Computed values

* monoclinic Ge2BiSbTeSe4 (Cm), biaxial ε∥ = -2.4%, (100) plane: HSE06@PBE computed minimum direct energy gap 0.439 eV
* Pt2Ni2GeSi3 (Pm), +1.6% biaxial strain in the (001) plane: DFT-PBEsol largest Ni–ligand distance in the first coordination shell 2.900 angstrom, ε⊥ (normal to the (001) plane) -1.636 %
* Ir3Ge7 (Im-3m): LAK density of states within about 0.4 eV of the Fermi energy 0.127 states/eV per atom
* trigonal NbTaC2 (P3m1): DFT-PBE calculated density 9.352 g/cc, mean distance to the closest neighbouring atom 2.148 angstrom, length of lattice vector a 3.720 angstrom, lattice parameter c 13.24 angstrom
* orthorhombic Ga2PAs (Ima2): GFN1-xTB (tight binding) V/N 23.2 Å^3/atom
* tetragonal MoTiSr2O6 (I4/m): DFT-PBEsol V/N 12.0 Å^3/atom
* NiCu3 (Fm-3m): DFT (LDA) E_f 0.05 eV atom⁻¹
* zinc-blende SiGe (F-43m): DFT-PBEsol (remark: doubtful: it includes the strain energy of another functional's geometry) E_f 0.02 eV atom⁻¹
* MoSeTe, 2D sheet, uniaxially strained in-plane by +2.4%, normal to a shortest lattice vector, remaining dimensions unchanged: Stillinger-Weber (force field) energy relative to the unstrained structure 5.742 meV atom⁻¹, uniaxial stress (tension positive) 2.208 N/m
* rhombohedral NbNaO3 (R3c): MACE-MPA-0 (machine-learned potential) V/N 12.6 Å^3/atom; vs experiment: volume = 11.93 Å³/atom (84 K, diffraction)
* monoclinic TeMo3O12 (Pm): rVV10 calculated density 4.913 g/cc, mean distance to the closest neighbouring atom 1.812 angstrom, length of lattice vector a 3.887 angstrom, b lattice parameter 3.762 angstrom, lattice parameter c 14.04 angstrom, β angle of the conventional unit cell 90.61 deg
* hexagonal ScTe (P63/mmc), initial space group P63/mmc: DFT-PBEsol density of states within about 0.2 eV of the Fermi energy 0.522 states/eV per atom, ΔE relative to the NiAs-type structure 8.810 meV atom⁻¹
* monoclinic Nb8CN7 (C2/m), ε_[100] = -0.5%, uniaxial: DFT-PBEsol V/N 10.4 Å^3/atom
* cubic SrSnO3 (Pm-3m), +2% uniaxial strain along [111]: PET-OMat-S+D3(BJ) (machine-learned potential) energy relative to the unstrained structure 3.394 meV atom⁻¹, longitudinal stress in uniaxial tension (+) or compression (−) 3.981 GPa
* trigonal GeTiCSn (P3m1): AM05 E_f 0.50 eV atom⁻¹
* TiTa2NbC4 (C2/m): PET-MAD-S 1.6 (machine-learned potential) lowest optical phonon frequency at Γ (imaginary shown as negative) 105.2 cm-1